Calculated properties

Ti3SrO7 (P21/m, No. 11) (uniaxial strain ε = +1% along [100]) was studied in evGW0@r²SCAN, where its computed bandgap equals 4.84 eV.
When Fe2YbO4 (R-3m) is measured, the optical gap is 0.1 eV (approximate, linear extrapolation of absorption edge, epitaxial film on YSZ, optical absorption). Fe2YbO4 (R-3m, No. 166) was studied in HSE06 (remark: doubtful; 4f levels left out), where its computed bandgap equals 1.52 eV.
As measured, SnS0.75Se0.25 (alloy, orthorhombic, Pnma) has a smallest direct gap of 1.2 eV (film, UV-Vis transmission). ordered SnS0.75Se0.25 (Amm2, No. 38) was studied in evGW0@r²SCAN, where its computed bandgap equals 0.57 eV.
In experiments on C34H24S2 (C2/c), the volume is 10.10 Å³/atom (93 K, diffraction). Within SCAN+rVV10, C34H24S2 (C2/c, No. 15) is found to have an atomic volume of 9.6 Å³/atom.
Cu2GeO3 (Imm2, No. 44) was studied in r2SCAN, where its atomic volume equals 11.8 Å³/atom.
Within r²SCAN+D3(BJ), Xe (P63/mmc) is found to have an electron band mass of 0.40 m₀.
TaLu2LaO7 (Cmcm, No. 63) (+1.5% biaxial strain parallel to (001), zero out-of-plane strain) was studied in PBEsol, where its median optical transition energy equals 8.189 eV, its strain energy equals 6.271 meV atom⁻¹ and its ⟨σ∥⟩ (tension positive) equals 5.358 GPa.
Within HSE12s, La2Sc4As2S (Cm) is found to have a D(E) averaged from about 0.2 eV below to about 0.2 eV above EF of 0.670 states/eV per atom.
PtCo5Mn2 (P4mm, No. 99) was studied in LDA, where its magnetization M equals 1.78 μB per atom.
Within HSE06, CoRu2MgC (P4/mmm, No. 123) is found to have a formation enthalpy of 0.08 eV atom⁻¹.
Within HSEsol, SrZn2O3 (Immm) is found to have a computed bandgap of 3.01 eV.
Experimentally, KTaO3 (Pm-3m) has a volume of 12.69 Å³/atom (298 K, diffraction). KTaO3 (Pm-3m) was studied in vdW-DF3-opt1, where its atomic volume equals 12.7 Å³/atom.
ordered ZnGeP0.5As1.5 (P1, No. 1) (uniaxial strain ε = -2% along [100]) was studied in r2SCAN, where its atomic volume equals 21.7 Å³/atom.
Within TM, A15 V3Si is found to have a D(E) averaged from about 0.2 eV below to about 0.2 eV above EF of 1.505 states/eV per atom.
SnZnY (P63/mmc, No. 194) was studied in r2SCAN, where its formation enthalpy equals -0.61 eV atom⁻¹.
ZrTiV3Pt (R3m) was studied in HSE03, where its atomic volume equals 15.6 Å³/atom.
Within non-SCC DFTB (tight binding), coesite (SiO2) (C2/c) (-0.8% biaxial strain in the (010) plane) is found to have a strain energy of 1.083 meV atom⁻¹ and a ⟨σ∥⟩ (tension positive) of -1.905 GPa.
Within r2SCAN, PbOsF6 (R-3) is found to have a formation enthalpy of -2.14 eV atom⁻¹.
Within rev-vdW-DF2, Pd2SiS6 (C2/m) (remark: doubtful) is found to have an electron band mass of 0.79 m₀.
Within TM, Fe4MoTa (P-3m1, No. 164) ((0001) biaxial strain, ε = +2.4%) is found to have a magnetization M of 0.84 μB per atom.
Within HSE06, Sn2CuMgSb4 (I-4, No. 82) is found to have an atomic volume of 32.1 Å³/atom.
Within MACE-MPA-0 (machine-learned potential), CdHgZn3Se5 (R3m) is found to have a GH of 17.74 GPa, a VRH Young's modulus of 47.40 GPa, an elastic stiffness constant C11 of 75.42 GPa, an elastic stiffness constant C12 of 33.88 GPa, an elastic stiffness constant C13 of 30.85 GPa and an elastic stiffness constant C33 of 92.80 GPa.
Within HSE06, NiFeCu2Zr8 (P422, No. 89) is found to have a D(E) averaged from about 0.4 eV below to about 0.4 eV above EF of 0.839 states/eV per atom.
Within HSE06, URbF6 (R-3, No. 148) is found to have an atomic volume of 19.1 Å³/atom.
Within HSE06, SnCdPb2S4 (P4mm, No. 99) ((001) biaxial strain, ε = +1%) is found to have a computed minimum direct band gap of 0.443 eV.
Within LDA, NbWGaC (Pm) is found to have a D(E) averaged from about 0.2 eV below to about 0.2 eV above EF of 0.460 states/eV per atom.
MnCo (P4/mmm, No. 123) was studied in rMS-RPBEl, where its formation enthalpy equals 0.02 eV atom⁻¹.
Within SevenNet-0 (machine-learned potential), Ga2In4PtLa (P4/mmm, No. 123) (remark: without LO-TO splitting) is found to have a highest-frequency Γ mode without LO–TO splitting of 241 cm⁻¹.
Within PBEsol, Sn4InAu (I-4m2, No. 119) (same cell size and shape as AuAgSn4) is found to have a D(E) averaged from about 0.2 eV below to about 0.2 eV above EF of 0.512 states/eV per atom.
GdSb2O4Cl (P4/mmm, No. 123) was studied in r2SCAN, where its formation enthalpy equals -2.21 eV atom⁻¹.
Cu3PtY2La2 (Cm, No. 8) was studied in r²SCAN+SOC (remark: doubtful: it includes the strain energy of another functional's geometry), where its formation enthalpy equals -0.48 eV atom⁻¹.
Within RPA@r²SCAN, ZrHfN2O (I4mm, No. 107) is found to have a formation enthalpy of -2.21 eV atom⁻¹.